{"formula": "AuCs5O2Se", "sg": "P4/mmm", "xc": "GGA-PBEsol", "polycrystalline shear modulus in the Voigt-Reuss-Hill approximation [GPa]": 8.25, "aggregate Young's modulus Y (VRH) [GPa]": 21.97, "C11 [GPa]": 37.74, "C12 [GPa]": 8.52, "C13 [GPa]": 13.89}
{"formula": "gold copper sulfide (AuCuS)", "sg": "Cmcm", "xc": "PET-MAD-S 1.6 (machine-learned potential)", "polycrystalline shear modulus in the Voigt-Reuss-Hill approximation [GPa]": 20.01, "aggregate Young's modulus Y (VRH) [GPa]": 54.09, "polycrystalline Poisson's ratio ν (Hill average)": 0.352, "isotropic aggregate V_P [km/s]": 3.171, "polycrystalline transverse sound velocity [km/s]": 1.516, "elastic Debye temperature θ_D [K]": 191.6}
{"formula": "ordered MgSi0.5Ge0.5PAs", "sg": "P1", "case": "ordered P1 structure with 58% unlike-atom pairs", "xc": "PET-OMat-S+D3(BJ) (machine-learned potential)", "polycrystalline shear modulus in the Voigt-Reuss-Hill approximation [GPa]": 27.03, "aggregate Young's modulus Y (VRH) [GPa]": 71.18, "highest phonon frequency at q = 0 for the cell used in the calculation [cm-1]": 462.4, "energy measured from that of the C2 ordering with an unlike-pair fraction of 67% [meV per atom]": -0.197, "polycrystalline Poisson's ratio ν (Hill average)": 0.317, "isotropic aggregate V_P [km/s]": 5.487}
{"formula": "ordered ScAs0.5Sb0.5", "sg": "Imma", "xc": "MACE-MPA-0 (machine-learned potential)", "polycrystalline shear modulus in the Voigt-Reuss-Hill approximation [GPa]": 45.02, "aggregate Young's modulus Y (VRH) [GPa]": 111.8, "highest phonon frequency at q = 0 for the cell used in the calculation [cm-1]": 274.6, "energy relative to the R-3m ordering [meV per atom]": 26.40, "polycrystalline Poisson's ratio ν (Hill average)": 0.241, "isotropic aggregate V_P [km/s]": 5.067}
{"formula": "ordered Zn0.875Hg0.125Se0.875Te0.125", "sg": "P3m1", "xc": "Stillinger-Weber (force field)", "polycrystalline shear modulus in the Voigt-Reuss-Hill approximation [GPa]": 28.65, "aggregate Young's modulus Y (VRH) [GPa]": 75.51, "C11 [GPa]": 124.0, "C12 [GPa]": 56.62, "C13 [GPa]": 42.71, "C33 [GPa]": 97.72}
{"formula": "GeO6Sc2Zn", "sg": "P-3m1", "xc": "rev-vdW-DF2", "polycrystalline shear modulus in the Voigt-Reuss-Hill approximation [GPa]": 22.93, "aggregate Young's modulus Y (VRH) [GPa]": 63.88, "C11 [GPa]": 171.3, "C12 [GPa]": 137.7, "C13 [GPa]": 70.06, "C33 [GPa]": 94.61}
{"formula": "ZnIn2GeO6", "sg": "R3", "xc": "GGA-PBEsol", "polycrystalline shear modulus in the Voigt-Reuss-Hill approximation [GPa]": 59.59, "aggregate Young's modulus Y (VRH) [GPa]": 157.7, "C11 [GPa]": 289.2, "C12 [GPa]": 145.1, "C13 [GPa]": 80.70}
{"formula": "intermetallic CoPtAgAl3", "sg": "I4/mmm", "xc": "PET-OMat-S (machine-learned potential)", "polycrystalline shear modulus in the Voigt-Reuss-Hill approximation [GPa]": 35.51, "aggregate Young's modulus Y (VRH) [GPa]": 97.33, "C11 [GPa]": 199.8, "C12 [GPa]": 66.32, "C13 [GPa]": 114.3, "C33 [GPa]": 138.5}
{"formula": "ScInTe3", "sg": "Cmc21", "xc": "MACE-MPA-0+D3(BJ) (machine-learned potential)", "polycrystalline shear modulus in the Voigt-Reuss-Hill approximation [GPa]": 12.66, "aggregate Young's modulus Y (VRH) [GPa]": 32.41, "polycrystalline Poisson's ratio ν (Hill average)": 0.280}
{"formula": "ordered GeS1.5Se0.5", "sg": "Pm", "xc": "rev-vdW-DF2", "polycrystalline shear modulus in the Voigt-Reuss-Hill approximation [GPa]": 22.95, "aggregate Young's modulus Y (VRH) [GPa]": 57.47, "polycrystalline Poisson's ratio ν (Hill average)": 0.252}
{"formula": "hafnium titanium tin oxide (HfTi5Sn2O)", "sg": "Cm", "xc": "SevenNet-0 (machine-learned potential)", "polycrystalline shear modulus in the Voigt-Reuss-Hill approximation [GPa]": 27.29, "aggregate Young's modulus Y (VRH) [GPa]": 76.13, "polycrystalline Poisson's ratio ν (Hill average)": 0.395, "isotropic aggregate V_P [km/s]": 4.608, "polycrystalline transverse sound velocity [km/s]": 1.919, "elastic Debye temperature θ_D [K]": 252.8}
{"formula": "intermetallic Mn3Fe4Co", "sg": "P2/m", "xc": "MEAM (force field)", "polycrystalline shear modulus in the Voigt-Reuss-Hill approximation [GPa]": 68.52, "aggregate Young's modulus Y (VRH) [GPa]": 180.9, "polycrystalline Poisson's ratio ν (Hill average)": 0.320, "isotropic aggregate V_P [km/s]": 5.741, "polycrystalline transverse sound velocity [km/s]": 2.954, "elastic Debye temperature θ_D [K]": 432.4}
{"formula": "PtTe2", "sg": "Pa-3", "xc": "DFT-LDA", "polycrystalline shear modulus in the Voigt-Reuss-Hill approximation [GPa]": 32.60, "aggregate Young's modulus Y (VRH) [GPa]": 89.03, "C11 [GPa]": 151.5, "C12 [GPa]": 89.77, "C44 [GPa]": 33.80, "polycrystalline Poisson's ratio ν (Hill average)": 0.365}
{"formula": "intermetallic NbAu", "sg": "P4/mmm", "xc": "PET-OMat-S (machine-learned potential)", "polycrystalline shear modulus in the Voigt-Reuss-Hill approximation [GPa]": 69.76, "aggregate Young's modulus Y (VRH) [GPa]": 184.7, "C11 [GPa]": 243.5, "C12 [GPa]": 132.3, "C13 [GPa]": 139.2, "C33 [GPa]": 263.7}
{"formula": "GaSb (gallium(III) antimonide)", "sg": "Cmcm", "xc": "PET-MAD-S 1.6 (machine-learned potential)", "polycrystalline shear modulus in the Voigt-Reuss-Hill approximation [GPa]": 22.52, "aggregate Young's modulus Y (VRH) [GPa]": 56.10, "E − E_WZ [meV per atom]": 270.5, "polycrystalline Poisson's ratio ν (Hill average)": 0.246, "isotropic aggregate V_P [km/s]": 3.168, "polycrystalline transverse sound velocity [km/s]": 1.839, "observed": "GaSb (F-43m): shear modulus 34.2 GPa (isotropic average of measured elastic constants), Poisson's ratio 0.248 (isotropic average of measured elastic constants), longitudinal speed of sound 4.3 km/s, transverse speed of sound 2.52 km/s; GaSb (cubic, F-43m): Young's modulus 76 GPa (298 K)"}
{"formula": "C7H5I2NO2", "sg": "P-1", "xc": "rVV10", "polycrystalline shear modulus in the Voigt-Reuss-Hill approximation [GPa]": 5.83, "aggregate Young's modulus Y (VRH) [GPa]": 15.49, "polycrystalline Poisson's ratio ν (Hill average)": 0.328}
{"formula": "Co2NiPt3", "sg": "P3m1", "xc": "EAM (force field)", "polycrystalline shear modulus in the Voigt-Reuss-Hill approximation [GPa]": 59.61, "aggregate Young's modulus Y (VRH) [GPa]": 164.2, "C11 [GPa]": 318.0, "C12 [GPa]": 205.9, "C13 [GPa]": 168.3, "C33 [GPa]": 293.1}
{"formula": "intermetallic LiZrCu4", "sg": "F-43m", "xc": "PET-OMAD-S (machine-learned potential)", "polycrystalline shear modulus in the Voigt-Reuss-Hill approximation [GPa]": 54.71, "aggregate Young's modulus Y (VRH) [GPa]": 141.6, "C11 [GPa]": 171.6, "C12 [GPa]": 86.47, "C44 [GPa]": 64.70, "polycrystalline Poisson's ratio ν (Hill average)": 0.294}
{"formula": "Y2Sc2InN5", "sg": "C2/m", "xc": "MACE-MPA-0 (machine-learned potential)", "polycrystalline shear modulus in the Voigt-Reuss-Hill approximation [GPa]": 119.1, "aggregate Young's modulus Y (VRH) [GPa]": 291.1, "highest phonon frequency at q = 0 for the cell used in the calculation [cm-1]": 581.7, "energy relative to the Imm2 ordering [meV per atom]": -18.11, "polycrystalline Poisson's ratio ν (Hill average)": 0.222, "isotropic aggregate V_P [km/s]": 7.612}
{"formula": "Y2TiAu6", "sg": "P6/mmm", "xc": "MACE-MPA-0 (machine-learned potential)", "polycrystalline shear modulus in the Voigt-Reuss-Hill approximation [GPa]": 21.57, "aggregate Young's modulus Y (VRH) [GPa]": 60.30, "C11 [GPa]": 180.0, "C12 [GPa]": 148.9, "C13 [GPa]": 53.43, "C33 [GPa]": 103.9}
{"formula": "intermetallic CaTiPt6", "sg": "P4/mmm", "xc": "PET-OMat-S (machine-learned potential)", "polycrystalline shear modulus in the Voigt-Reuss-Hill approximation [GPa]": 72.25, "aggregate Young's modulus Y (VRH) [GPa]": 189.9, "C11 [GPa]": 235.8, "C12 [GPa]": 142.6, "C13 [GPa]": 135.2, "C33 [GPa]": 235.0}
{"formula": "C7H4I2Se", "sg": "P21/m", "xc": "PET-MAD-S 1.6+D3(BJ) (machine-learned potential)", "polycrystalline shear modulus in the Voigt-Reuss-Hill approximation [GPa]": 6.00, "aggregate Young's modulus Y (VRH) [GPa]": 15.00, "polycrystalline Poisson's ratio ν (Hill average)": 0.251}
{"formula": "Mn2Li5Ga", "sg": "Pbam", "xc": "PET-OMat-S (machine-learned potential)", "polycrystalline shear modulus in the Voigt-Reuss-Hill approximation [GPa]": 14.50, "aggregate Young's modulus Y (VRH) [GPa]": 36.84, "polycrystalline Poisson's ratio ν (Hill average)": 0.270, "isotropic aggregate V_P [km/s]": 4.095, "polycrystalline transverse sound velocity [km/s]": 2.297, "elastic Debye temperature θ_D [K]": 300.9}
{"formula": "V2GaB", "sg": "P63/mmc", "xc": "PET-OMAD-S (machine-learned potential)", "polycrystalline shear modulus in the Voigt-Reuss-Hill approximation [GPa]": 109.5, "aggregate Young's modulus Y (VRH) [GPa]": 264.8, "C11 [GPa]": 279.7, "C12 [GPa]": 69.38, "C13 [GPa]": 99.94, "C33 [GPa]": 267.9}